{"formula": "SbFeCTe", "sg": "Pmn21", "case": "constrained to the RuFeCTe lattice", "xc": "PBE", "calculated band gap E_g [eV]": 0.00}
{"formula": "NiS", "sg": "Fm-3m", "case": "(001) biaxial strain, ε = +1%", "xc": "BLYP", "calculated band gap E_g [eV]": 0.00, "experiment": "unstrained NiS (hexagonal NiAs-type, low-temperature phase, P63/mmc): band gap = 0.15 eV (single crystal, optical reflectivity)"}
{"formula": "Sr2HfPbO6", "sg": "I4/m", "xc": "HSE06", "calculated band gap E_g [eV]": 3.90}
{"formula": "gamma-SnF2", "sg": "P41212", "xc": "GLLB-SC", "calculated band gap E_g [eV]": 5.02}
{"formula": "GaAlO3", "sg": "R32", "case": "+2.4% [0001] uniaxial strain", "xc": "HSE06@PBE", "calculated band gap E_g [eV]": 5.34, "experiment": "GaAlO3 (alloy, R-3c): band gap = 6.45 eV (film, XPS energy-loss onset)"}
{"formula": "CoPt3Al6", "sg": "P3m1", "case": "(0001) biaxial strain, ε = +2.4%", "xc": "LAK", "calculated band gap E_g [eV]": 0.00}
{"formula": "Ge2SSe", "case": "2D form, uniaxial strain ε_xx = +4%, x ∥ shortest lattice vector", "xc": "PBEsol", "calculated band gap E_g [eV]": 0.87}
{"formula": "8H-ZnS", "sg": "P63mc", "case": "started as P63mc (form 1)", "xc": "PBE", "calculated band gap E_g [eV]": 2.03, "experiment": "band gap = 3.83 eV (8H)"}
{"formula": "In4C2Ge", "sg": "R3m", "case": "pressurized to 2 GPa", "xc": "rev-vdW-DF2", "calculated band gap E_g [eV]": 0.00}
{"formula": "Pb4CdSe5", "sg": "I4/mmm", "xc": "LDA", "calculated band gap E_g [eV]": 0.18}
{"formula": "HfSSe", "sg": "P3m1", "case": "+4.5% uniaxial strain along [0001], other dimensions held", "xc": "PBE+D3(BJ)", "calculated band gap E_g [eV]": 0.54}
{"formula": "PbZnO2", "sg": "P4mm", "xc": "LDA", "calculated band gap E_g [eV]": 1.55}
{"formula": "GeSSe", "sg": "Cc", "case": "-3% [001] uniaxial strain", "xc": "GW (G₀W₀@PBE)", "calculated band gap E_g [eV]": 3.11}
{"formula": "Na2TaNbO6", "sg": "Pm", "xc": "PBEsol", "calculated band gap E_g [eV]": 2.05}
{"formula": "wurtzite GaAs", "xc": "HSE06", "calculated band gap E_g [eV]": 1.16, "experiment": "GaAs (phase not stated): band gap = 1.4 eV (n+ layer, rounded value)"}
{"formula": "GeGa2Sb2Se7", "sg": "P3m1", "xc": "PBE", "remark": "doubtful: the gap is so narrow that the bands may be crossed or inverted", "calculated band gap E_g [eV]": 0.08}
{"formula": "Au2Ga2Se3Te", "sg": "P3m1", "case": "constrained to the In2Ga2Se3Te lattice", "xc": "RPBE+D3", "calculated band gap E_g [eV]": 0.00}
{"formula": "AgAsS2", "sg": "R-3m", "xc": "revPBE+D3", "calculated band gap E_g [eV]": 0.26, "experiment": "AgAsS2 (phase not stated): band gap = 1.95 eV"}
{"formula": "t-HfO2", "case": "+1.6% [100] uniaxial strain", "xc": "GW (G₀W₀@PBE)", "calculated band gap E_g [eV]": 6.08, "experiment": "unstrained HfO2 (phase not stated): band gap = 5.68 eV"}
{"formula": "YNbO4", "sg": "P-4m2", "xc": "GW (G₀W₀@PBEsol)", "calculated band gap E_g [eV]": 2.97, "experiment": "YNbO4 (monoclinic fergusonite, C2/c): band gap = 4.55 eV (powder, UV-vis diffuse reflectance)"}
{"formula": "PbO", "case": "2D form, uniaxially strained in-plane by -3%, normal to a shortest lattice vector", "xc": "rSCAN", "calculated band gap E_g [eV]": 2.90}
{"formula": "CdMgSSe", "sg": "P3m1", "xc": "PBEsol", "calculated band gap E_g [eV]": 1.38}
{"formula": "L10 PdFe", "sg": "P4/mmm", "case": "spins alternating (100) planes", "xc": "PBE", "calculated band gap E_g [eV]": 0.00}
{"formula": "WTiSi", "sg": "Cmcm", "xc": "PBEsol", "calculated band gap E_g [eV]": 0.00}
{"formula": "GaBP2", "sg": "R3m", "case": "+0.5% uniaxial strain along [0001]", "xc": "HSE06@PBE", "calculated band gap E_g [eV]": 1.06}
{"formula": "K2CdZnP2", "sg": "P-6m2", "xc": "r²SCAN0", "calculated band gap E_g [eV]": 1.98}
{"formula": "zinc-blende BP", "sg": "F-43m", "xc": "LDA", "calculated band gap E_g [eV]": 1.16, "experiment": "band gap = 2.0 eV (adamantine, 300 K)"}
{"formula": "In2SeS", "case": "2D form, +4.8% uniaxial strain along the shortest lattice vector, other dimensions fixed", "xc": "PBE", "calculated band gap E_g [eV]": 1.15}
{"formula": "Bi2Te2Se", "sg": "R-3m", "case": "(0001)-plane biaxial strain: -4.5%, cell clamped out of plane", "xc": "HSE06", "calculated band gap E_g [eV]": 0.27, "experiment": "unstrained Bi2Te2Se (kawazulite, rhombohedral tetradymite-type, R-3m): band gap = 0.3 eV (single crystal, 295 K, infrared reflectance with Kramers-Kronig analysis)"}
{"formula": "NaBa4Sb3O", "sg": "I4/mcm", "xc": "HSEsol", "calculated band gap E_g [eV]": 1.12}
{"formula": "Cd2ZnCl6", "case": "sheet, on the lattice of Mg2ZnCl6", "xc": "PBE", "calculated band gap E_g [eV]": 4.06}
{"formula": "Ga3AlO6", "sg": "R3", "xc": "HSE06@PBE", "calculated band gap E_g [eV]": 4.66, "experiment": "Al0.5Ga1.5O3 (alloy, monoclinic beta, C2/m): band gap = 5.15 eV (film, XPS energy loss onset)"}